First-principles data

Within HSE03, CaHOAt (space group No. 12) is found to have a theoretical energy band gap of 3.2 eV.
Within PET-MAD-S 1.6 (machine-learned potential), TiGeO₄ (space group No. 65) (+0.75% uniaxial strain along [001]) is found to have an atomic volume of 10 Å³/atom.
LaPd₂Au₄ (space group No. 139) was studied in HSE12, where its DOS within ~0.2 eV of EF equals 0.325 states/eV per atom.
Nb₂TiSiC₄ (space group No. 156) (+0.8% uniaxial strain along [11-20]) was studied in HSE06, where its DOS within ~0.2 eV of EF equals 0.316 states/eV per atom, its E_strain equals 0.442 meV per atom and its stress along the uniaxial loading direction (positive for tension) equals 1.333 GPa.
Ga3AlAs4 (space group Cm) (on the lattice of Ga3AlP4) was studied in MACE-MPA-0 (machine-learned potential), where its frequency of the lowest Γ-point optical mode (negative values denote imaginary frequencies) equals 39.48 cm-1.
Within PBEsol, Ti4CuHg3 (space group I4/mmm) is found to have a magnetic moment of 0.2 μB/atom.
Within r²SCAN+D3(BJ)-ATM, BaSrN₂Cl (space group No. 2) is found to have a DOS within ~0.4 eV of EF of 0.389 states/eV per atom and a mixing enthalpy with respect to C2/c Sr₂N₂Cl and C2/c Ba₂N₂Cl of 11.91 meV per atom.
MgNbAl4 (space group F-43m) was studied in PBEsol, where its ν_VRH equals 0.233, its polycrystalline longitudinal sound velocity equals 7.245 km/s, its speed of sound (shear waves, polycrystal) equals 4.277 km/s and its Debye characteristic temperature from elastic data equals 553.1 K.
Ca₄P₂ClI (space group No. 166) was studied in PET-OMat-S (machine-learned potential), where its ΔHf equals -1.6 eV per atom.
Within HISS, Sn3S2SeTe3 (space group R3) is found to have a DOS within ~0.2 eV of EF of 0.168 states/eV per atom.
ordered Mg₀.₄Cd₀.₆S (space group No. 166) (-1% biaxial strain in the (10-10) plane) was studied in HSE06, where its theoretical energy band gap equals 2.0 eV.
Within mTASK, Cs₂WO₂S₂ (space group No. 15) is found to have a CBM effective mass of 2.86 m0.
Within PBEsol, Ga₃AlAsSb₂P (space group No. 6) (remark: doubtful: the gap is so narrow that the bands may be inverted) is found to have a hole effective mass (harmonic mean over directions) of 0.269 m0.
Within PBEsol, Ti₃VC₃N (space group No. 38) is found to have a ΔHf of -1.1 eV per atom.
MgGeAsP (space group No. 24) was studied in r2SCAN, where its lattice parameter a equals 5.819 angstrom, its unit cell dimension b equals 5.899 angstrom, its lattice constant c equals 10.86 angstrom, its theoretical density equals 3.613 g/cm3 and its mean nearest-neighbour distance equals 2.418 angstrom.
Within r2SCAN, Ir₃CuAl₄ (space group No. 123) (remark: without LO-TO splitting) is found to have a maximum zone-center phonon frequency (no LO-TO splitting) of 442 cm-1.
Li₂MgSnSe₄ (space group No. 82) was studied in PBEsol (remark: without LO-TO splitting), where its maximum zone-center phonon frequency (no LO-TO splitting) equals 349 cm-1.
Within optB88-vdW, CaZn2P2 (space group P-3m1) is found to have an atomic volume of 20 Å³/atom. As measured, CaZn2P2 (P-3m1) has a volume of 19.31 Å³/atom (diffraction).
ordered Nb₂.₅Ta₀.₅Ir (space group No. 115) was studied in LDA, where its DOS within ~0.2 eV of EF equals 0.651 states/eV per atom.
Within PET-MAD-S 1.6 (machine-learned potential), Rb2SrSn2Se4 (space group C2/m) is found to have a ΔHf of -1.2 eV per atom.
Within LDA, SiBr2Cl (space group C2/m) (at 1 GPa) (remark: without LO-TO splitting) is found to have a maximum zone-center phonon frequency (no LO-TO splitting) of 595 cm-1.
Within r2SCAN, chalcopyrite MgSiP₂ (space group No. 122) (-2.25% uniaxial strain along [001]) is found to have a lattice parameter a of 5.760 angstrom, a lattice constant c of 9.955 angstrom, a theoretical density of 2.299 g/cm3, a mean nearest-neighbour distance of 2.320 angstrom, a shortest P–neighbor distance in the first coordination shell of 2.245 angstrom and a largest P–ligand distance in the first coordination shell of 2.245 angstrom. In the lab, unstrained MgSiP2 (chalcopyrite, I-42d) shows a = 5.72, c = 10.12 Å (298 K) and a density of 2.296 g/cm³ (X-ray).
Within PBEsol, Hg₂Zn₃S₄Se (space group No. 160) is found to have a ΔHf of -0.5 eV per atom.
Cu2Zn4AlSi (space group P-6m2) was studied in r2SCAN, where its ΔHf equals 0.1 eV per atom.